PBEsol run on KMo3S3 (P6_3/m), (0001)-plane biaxial strain: -1.5% finished: calculated band gap = 0.00 eV
PBE run on NaLiTaNbO6 (R3), (0001)-plane biaxial strain: -0.8% finished: calculated band gap = 3.27 eV
PBEsol+SOC run on Cu3Sn (Pm-3m) finished: calculated band gap = 0.00 eV [experiment: Cu3Sn (Cmcm): band gap 0 eV (metallic, no gap)]
LDA (VWN) run on LuGaPb (Imma) finished: calculated band gap = 0.00 eV
LDA run on yttrium niobate (YNbO4) (P-4m2), at 6 GPa finished: calculated band gap = 1.60 eV [experiment: YNbO4 (C2/c) at ambient pressure: band gap 4.1 eV (powder, absorption edge and luminescence excitation)]
PBEsol run on pentaniobium trisilicide (Nb5Si3) (I4/mcm) finished: calculated band gap = 0.00 eV [experiment: band gap 0 eV (metallic, no gap)]
HSE06@PBE run on wurtzite aluminum nitride (P6_3mc), -0.8% uniaxial deformation along [11-20] finished: calculated band gap = 5.60 eV [experiment: unstrained AlN (2H, P63mc): band gap 6.2 eV (direct)]
HSE06@PBE run on Sn2GeSiO8 (I-4) finished: calculated band gap = 3.08 eV